A nitrogen-on-sulfur substitution (site 4 of 4) in Y2MnS4 (Cmc2_1, no. 36) (1 in 16) was studied in r²SCAN (remark: not the ground state), where its calculated largest spacing between adjacent energy levels near the Fermi level equals 0.547 eV and its calculated highest occupied to lowest unoccupied eigenvalue gap equals 0.000 eV.
Within mBEEF, H4NI phase III is found to have a calculated largest spacing between adjacent energy levels near the Fermi level of 4.676 eV and a calculated highest occupied to lowest unoccupied eigenvalue gap of 4.676 eV.
A neutral platinum vacancy in ZrPtS3Se (P3m1, no. 156) (24-atom cell) was studied in HSE12s, where its calculated largest spacing between adjacent energy levels near the Fermi level equals 0.755 eV and its calculated highest occupied to lowest unoccupied eigenvalue gap equals 0.755 eV.
A silicon-on-aluminum substitution in SrBi2Al2O7 (R32, no. 155) (1 in 8) was studied in HSE, where its calculated largest spacing between adjacent energy levels near the Fermi level equals 3.759 eV and its largest atomic spin magnetic moment equals 0.108 μ_B.
A neutral In-on-S antisite in InGa3Te3S (P3m1) (32-atom cell) was studied in LDA (remark: doubtful: the moment doesn't fit the electron count, so bands are partly filled on this k-mesh), where its calculated largest spacing between adjacent energy levels near the Fermi level equals 0.205 eV and its calculated highest occupied to lowest unoccupied eigenvalue gap equals 0.000 eV.
An indium-on-aluminum substitution in ordered Ga0.75Al0.25Sb (C222_1, no. 20) (1 in 4) was studied in DD-RSH-CAM+SOC, where its calculated largest spacing between adjacent energy levels near the Fermi level equals 0.678 eV and its calculated highest occupied to lowest unoccupied eigenvalue gap equals 0.678 eV.
When AgInTe2 (I-42d) is measured, the band gap is 1.03 eV. Within N12-SX, silver indium telluride (P-4m2, no. 115) is found to have a calculated largest spacing between adjacent energy levels near the Fermi level of 0.669 eV and a calculated highest occupied to lowest unoccupied eigenvalue gap of 0.669 eV.
When undoped Sn2TiO4 (P42/mbc) is measured, the band gap is 1.5 eV (powder, surface photovoltage spectroscopy). Within AM05, a tungsten-on-tin substitution in Sn2TiO4 (P4_2/mbc, no. 135) (1 in 8) (remark: doubtful: the moment doesn't fit the electron count, so bands are partly filled on this k-mesh) is found to have a calculated largest spacing between adjacent energy levels near the Fermi level of 0.214 eV and a calculated highest occupied to lowest unoccupied eigenvalue gap of 0.000 eV.
Within TASK, a selenium-on-phosphorus substitution (site 1 of 6) in In4Al3P6Sb (P1, no. 1) (1 in 12) is found to have a calculated largest spacing between adjacent energy levels near the Fermi level of 1.998 eV and a calculated highest occupied to lowest unoccupied eigenvalue gap of 0.000 eV.
Within HSE, Rb2AgFeF6 (Fm-3m, no. 225) (remark: not the ground state) is found to have a calculated largest spacing between adjacent energy levels near the Fermi level of 3.209 eV, a calculated highest occupied to lowest unoccupied eigenvalue gap of 3.209 eV and a largest atomic spin magnetic moment of 4.323 μ_B.
Within BLYP, a neutral oxygen vacancy in AuCoO2 (R-3m, no. 166) (28-atom cell) is found to have a calculated largest spacing between adjacent energy levels near the Fermi level of 0.366 eV and a calculated highest occupied to lowest unoccupied eigenvalue gap of 0.366 eV.
Neutral antisite selenium on the sulfur sublattice (site 2 of 4) in ordered PbS0.75Se0.25 (P-1, no. 2) (32-atom cell) was studied in DD-PBE0, where its calculated largest spacing between adjacent energy levels near the Fermi level equals 0.658 eV and its calculated highest occupied to lowest unoccupied eigenvalue gap equals 0.658 eV.
Within GW (G₀W₀@r2SCAN), Li2BaSiSSe3 (Cm, no. 8) is found to have a calculated largest spacing between adjacent energy levels near the Fermi level of 3.489 eV and a calculated highest occupied to lowest unoccupied eigenvalue gap of 3.489 eV.
A bismuth-on-mercury substitution in Cd3HgS3Se (R3m, no. 160) (1 in 4) was studied in r²SCAN, where its calculated largest spacing between adjacent energy levels near the Fermi level equals 0.998 eV and its calculated highest occupied to lowest unoccupied eigenvalue gap equals 0.000 eV.
Within HSE, Ga4GeSb2Se (I-42m, no. 121) is found to have a calculated largest spacing between adjacent energy levels near the Fermi level of 0.758 eV and a calculated highest occupied to lowest unoccupied eigenvalue gap of 0.758 eV.
Measurements on undoped Al2Se3 (α) find a band gap of 3.1 eV. Within LDA, a neutral Se vacancy (2-fold site) in Al2Se3 (I41md) (30-atom cell) is found to have a calculated largest spacing between adjacent energy levels near the Fermi level of 0.965 eV and a calculated highest occupied to lowest unoccupied eigenvalue gap of 0.965 eV.
ordered In0.75Al0.25Sb (I-42m, no. 121) was studied in HISS, where its calculated largest spacing between adjacent energy levels near the Fermi level equals 1.225 eV and its calculated highest occupied to lowest unoccupied eigenvalue gap equals 1.225 eV.
Within HSE, a zinc-on-aluminum substitution (next to 1 As and 3 Sb) in InAl3AsSb3 (Pm, no. 6) (1 in 12) is found to have a calculated largest spacing between adjacent energy levels near the Fermi level of 0.705 eV and a calculated highest occupied to lowest unoccupied eigenvalue gap of 0.000 eV.
A bismuth-on-titanium substitution (6-fold site) in LiScTi2O6 (R3, no. 146) (1 in 8) was studied in HISS, where its calculated largest spacing between adjacent energy levels near the Fermi level equals 2.154 eV, its calculated highest occupied to lowest unoccupied eigenvalue gap equals 1.250 eV, its cell spin magnetic moment equals 1 μ_B and its largest atomic spin magnetic moment equals 0.185 μ_B.
In the lab, undoped RuAl2 (Fddd) shows a band gap of 0.3 eV (polycrystal, 95% dense, Arrhenius fit of resistivity above 500 K). Within HSE, Au substituting for Al in RuAl2 (Fddd) (1 in 16) is found to have a calculated largest spacing between adjacent energy levels near the Fermi level of 0.224 eV and a calculated highest occupied to lowest unoccupied eigenvalue gap of 0.000 eV.
A silicon-on-nitrogen substitution (site 1 of 7) in Ga6AlN7 (R3m, no. 160) (4.76% Si) was studied in r²SCAN (remark: doubtful: the moment doesn't fit the electron count, so bands are partly filled on this k-mesh), where its calculated largest spacing between adjacent energy levels near the Fermi level equals 0.702 eV and its calculated highest occupied to lowest unoccupied eigenvalue gap equals 0.000 eV.
RbTlIn2I4 (P2/m) was studied in HSE, where its calculated largest spacing between adjacent energy levels near the Fermi level equals 2.642 eV and its calculated highest occupied to lowest unoccupied eigenvalue gap equals 2.642 eV.
Experimentally, undoped Ca2SnO4 (Pbam) has a band gap of 5.05 eV. A magnesium-on-calcium substitution in calcium orthostannate (Pbam, no. 55) (1 in 8) was studied in DD-RSH-CAM, where its calculated largest spacing between adjacent energy levels near the Fermi level equals 5.944 eV and its calculated highest occupied to lowest unoccupied eigenvalue gap equals 5.944 eV.
Within HSE, an oxygen-on-fluorine substitution (site 1 of 3) in copper fluorosilicate (P-1, no. 2) (4.17% O) is found to have a calculated largest spacing between adjacent energy levels near the Fermi level of 3.805 eV, a calculated highest occupied to lowest unoccupied eigenvalue gap of 3.805 eV, a cell spin magnetic moment of 5 μ_B and a largest atomic spin magnetic moment of 0.875 μ_B.